Calculated properties

AM05 run on ordered PbSe0.5Te0.5 (P3m1) finished: computed bandgap = 1.03 eV [lab value: PbSe0.5Te0.5 (alloy, Fm-3m): band gap 0.3 eV (300 K, optical gap)]
PBE+D3(BJ) run on AgLiF2 (R-3m), uniaxial strain ∥ [1-100]: -3% finished: computed bandgap = 1.79 eV
GLLB-SC run on InGa3N4 (P63mc), +3.38% shear strain between [1-100] and [0001] finished: computed bandgap = 2.13 eV [lab value: In0.25Ga0.75N (alloy, wurtzite, P63mc): band gap 2.71 eV (film, spectroscopic ellipsometry)]
HSE run on Al2InP3 (P3m1) finished: computed bandgap = 2.01 eV